First-principles data

[PET-OMat-S (machine-learned potential)] Au₂Cu₂In₃Sn (space group Pmm2, no. 25): volume per atom = 20.3 Å³/atom
[DFT-PBEsol] face-centered cubic aluminium (remark: doubtful): volume per atom = 16.2 Å³/atom; vs lab value: volume = 16.41 Å³/atom (diffraction)
[AM05] CdHgTe₂ (space group Pmc2₁, no. 26), +3.6% [100] uniaxial strain: volume per atom = 35.5 Å³/atom
[DFT-r2SCAN] W₂CSi (space group R3̄m, no. 166), at 3 GPa: volume per atom = 12.5 Å³/atom
[MACE-MPA-0 (machine-learned potential)] CrGeSeTe (space group R3m, no. 160): volume per atom = 23.5 Å³/atom
[DFT (LDA)] Ba2ScSbS6 (space group Fm-3m): volume per atom = 23.5 Å³/atom
[DFT-PBE] B₄N₂AsP (space group P1, no. 1), -1% [001] uniaxial strain: volume per atom = 10.3 Å³/atom
[rVV10] CrNbS4 (space group P-6m2), at 8 GPa (remark: doubtful): volume per atom = 16.4 Å³/atom
[SevenNet-l3i5 (machine-learned potential)] rock-salt aluminium nitride, at 6 GPa: volume per atom = 8.2 Å³/atom; vs lab value: AlN (P63mc) at ambient pressure: volume = 10.43 Å³/atom (diffraction)
[r²SCAN+rVV10] B2 MgAg: volume per atom = 17.8 Å³/atom; vs lab value: volume = 18.16 Å³/atom (diffraction)
[rigid-ion Morse (force field)] dimagnesium silicate (space group P3̄m1, no. 164): volume per atom = 10.8 Å³/atom; vs lab value: Mg2SiO4 (Pnma): volume = 10.37 Å³/atom (295 K, diffraction)
[PET-MAD-S 1.6 (machine-learned potential)] Ti₂HfMoC₄ (space group P2/m, no. 10): volume per atom = 10.7 Å³/atom
[DFT-r2SCAN] antiperovskite Ti₃InN: volume per atom = 14.7 Å³/atom
[DFT-PBEsol] MgZnO2 (space group Cm), Cm order with 56% unlike pairs: volume per atom = 11.9 Å³/atom
[DFT-PBE] HfV2H4 (space group I41/a), -1% biaxial strain in the (001) plane: volume per atom = 8.1 Å³/atom
[GFN1-xTB (tight binding)] 2H-carborundum, ε_biax = +2.4% in the (101̄0) plane: volume per atom = 11.7 Å³/atom; vs lab value: unstrained SiC (P63mc): volume = 10.34 Å³/atom (diffraction)